Simulation summary

formula	symmetry	case	functional	remark	result	measured
ordered ZnSe<sub>0.5</sub>Te<sub>0.5</sub>	P4/mmm	-	LDA	without LO-TO splitting	highest phonon wavenumber at q = 0 (without LO–TO splitting) 164 cm-1	-
ZnS	P3m1	+1.6% biaxial strain in the (0001) plane	r2SCAN+D3(BJ)	-	average high-frequency dielectric constant 5.407; zero-frequency electronic refractive index (directional average) 2.325; n<sub>e</sub> − n<sub>o</sub> -0.013	unstrained ZnS (F-43m): refractive index = 2.364 (at 600 nm, minimum deviation in a prism); unstrained ZnS (phase not stated): electronic permittivity = 5.13 (square of refractive index); unstrained ZnS (wurtzite, P63mc): size of the birefringence = 0.02
PdScP	F-43m	on the lattice of ScPdAs	PBEsol	-	calculated smallest direct gap 0.806 eV	-
Al<sub>5</sub>GaSbAs<sub>5</sub>	P3m1	-	HSE06	-	calculated smallest direct gap 0.930 eV	-